Calculated properties

Formula; Symmetry; Case; Method; Result; measured
ScRhZn4; F-43m, cubic; -; BLYP; minimum optical phonon frequency ω_min at the Γ point (imaginary modes negative) 93.22 cm^-1; -
LaBiO2Se; P2_1/m, monoclinic; +3% [001] uniaxial strain; MACE-MPA-0 (machine-learned potential); "strain energy E_s 5.350 meV/atom; σ_uniaxial (tensile > 0) 2.624 GPa"; -
Nb3Au2; I4/mmm, tetragonal; -1.2% biaxial strain parallel to (001); HSE; average volume per atom 17.3 Å3/atom; unstrained Nb3Au2 (I4/mmm): volume 17.34 Å³/atom (diffraction)
α-PbO; P4/nmm; +1.5% biaxial strain in the (110) plane; optB88-vdW; average volume per atom 21.2 Å3/atom; unstrained PbO (P4/nmm): volume 19.84 Å³/atom (diffraction)